Task: estimate the r2SCAN result for perovskite RbCuF₃ (No. 140).
Answer: mass per unit volume 4.81 g cm⁻³ and cohesive energy 3.84 eV per atom

Q: What does PBEsol+DMFT at 600 K give for Sr₂CuO₂F₂ (No. 139) (double counting: following, kelvin: 600)?
A: The magnetic-ion character at the poorer band edge in DMFT, set to 0 if gapless or if a wide band determines the gap is 0.0 %.

Q: What does r2SCAN+rVV10 give for Rb₂CdBr₂F₂ (No. 139)?
A: The volume per atom is 24.7 A^3/atom.

Q: What does r2SCAN+rVV10 give for CoSn₃Se₈ (No. 164)?
A: The formation energy is -0.37 eV per atom.

Q: What does r2SCAN give for Ca12Ni2Pb3 (I4/mmm)?
A: The volume per atom is 30.8 A^3/atom.

Q: What does PBEsol give for KO₃ (No. 140)?
A: The volume per atom is 16.5 A^3/atom.
As measured, it has a volume of 16.64 Å³/atom (253 K, diffraction).

Q: What does r2SCAN+U give for CoSbOF₃ (No. 12)?
A: The volume per atom is 15.1 A^3/atom.

Task: estimate the PBE result for TlAsS₂ (No. 166).
Answer: formation energy -0.19 eV per atom

Task: estimate the r2SCAN+U result for Na₃LiFe₄O₈ (No. 212).
Answer: mass per unit volume 4.36 g cm⁻³ and energy above the convex hull of competing phases 37 meV per atom

Q: What does r2SCAN give for NaCu₃S₃ (No. 162)?
A: The theoretical energy band gap is 0.00 eV.

Task: estimate the r2SCAN+rVV10 result for Ra₂HgBi₂ (No. 139).
Answer: theoretical energy band gap 0.00 eV

Task: estimate the BEEF-vdW against the same mixture result for YRhTe (No. 216) (compare: mixture).
Answer: BEEF-vdW energy relative to the mixture of competing phases -31 meV per atom

Q: What does HSE06 give for Lu4Cu6S9 (P-1)?
A: The theoretical minimum direct energy gap is 2.57 eV.

Q: What does r2SCAN give for V₂Co₃NiSi₂ (No. 224)?
A: The formation energy is -0.41 eV per atom.

Task: estimate the r2SCAN+rVV10 result for Tl₃HgBr₅ (No. 140).
Answer: volume per atom 31.6 A^3/atom

Q: What does r2SCAN+rVV10 give for K2Cu2Te5 (Cmcm)?
A: The volume per atom is 28.9 A^3/atom.